{"compound": "ZrTi2Te6", "space_group": "P-31m", "method": "r²SCAN+rVV10", "V/N [A^3/atom]": 29}
{"compound": "IrPtCu₆", "space_group": "P4/mmm", "method": "r²SCAN+SOC", "V/N [A^3/atom]": 12}
{"compound": "BaCu3O4", "space_group": "Cmmm", "system": "+1% biaxial strain in the (010) plane", "measured": "unstrained BaCu3O4 (Cmmm): volume 14.97 Å³/atom (diffraction)", "method": "r2SCAN", "V/N [A^3/atom]": 15}
{"compound": "LaScTa₂O₈", "space_group": "C2", "system": "-2% (100) biaxial strain", "method": "PET-MAD-S 1.6+D3(BJ) (machine-learned potential)", "V/N [A^3/atom]": 12}
{"compound": "Cd₂Hg₂ZnS₅", "space_group": "Cm", "method": "vdW-DF2", "V/N [A^3/atom]": 27}
{"compound": "Au2Tl2I3Br5", "space_group": "P1", "method": "rVV10", "V/N [A^3/atom]": 35}
{"compound": "Pd₂InAl₂", "space_group": "C2/m", "method": "r²SCAN+rVV10", "V/N [A^3/atom]": 17}
{"compound": "In2P2S2Te5Se", "space_group": "P1", "method": "r2SCAN", "V/N [A^3/atom]": 33}
{"compound": "W₂NiAl₃", "space_group": "R-3m", "method": "CHGNet 0.3.0 (machine-learned potential)", "V/N [A^3/atom]": 14}
{"compound": "La₂O₃", "space_group": "R-3", "measured": "La2O3 (Ia-3): volume 18.62 Å³/atom (diffraction)", "method": "r2SCAN", "V/N [A^3/atom]": 19}
{"compound": "AgCu₂Sn", "space_group": "I-4m2", "method": "r²SCAN+SOC", "V/N [A^3/atom]": 16}
{"compound": "Zn₃CdO₂S₂", "space_group": "C2", "system": "+3% (001) biaxial strain", "method": "r2SCAN", "V/N [A^3/atom]": 17}
{"compound": "NiAs-type TiSe", "system": "+2% (11-20) biaxial strain", "measured": "unstrained TiSe (P63/mmc): volume 17.06 Å³/atom (diffraction)", "method": "rVV10", "V/N [A^3/atom]": 18}
{"compound": "AlB₄N₅", "space_group": "I-4m2", "system": "-0.75% (001) biaxial strain", "method": "r2SCAN", "V/N [A^3/atom]": 7}
{"compound": "Tl2GaAl2N5", "space_group": "I-4m2", "method": "r2SCAN", "V/N [A^3/atom]": 13}
{"compound": "Ba₂STe", "space_group": "R-3m", "method": "PBEsol", "V/N [A^3/atom]": 36}
{"compound": "LaAu₅", "space_group": "P6/mmm", "method": "PBEsol", "V/N [A^3/atom]": 20}
{"compound": "VMo", "space_group": "Cmmm", "method": "r2SCAN", "V/N [A^3/atom]": 14}
{"compound": "TaW5Nb2", "space_group": "I4/mmm", "method": "SCAN+rVV10", "V/N [A^3/atom]": 16}
{"compound": "Cs2TlVSe4", "space_group": "I-42m", "method": "MACE-MPA-0 (machine-learned potential)", "V/N [A^3/atom]": 37}
{"compound": "WVC₂", "space_group": "Pmm2", "method": "HSE06", "V/N [A^3/atom]": 10}
{"compound": "YZr₂B₆", "space_group": "P6/mmm", "method": "optB86b-vdW", "V/N [A^3/atom]": 11}
{"compound": "IrRh", "space_group": "R-3m", "method": "PBEsol", "V/N [A^3/atom]": 14}
{"compound": "InAlPSb", "space_group": "R3m", "method": "PET-MAD-S 1.6 (machine-learned potential)", "V/N [A^3/atom]": 27}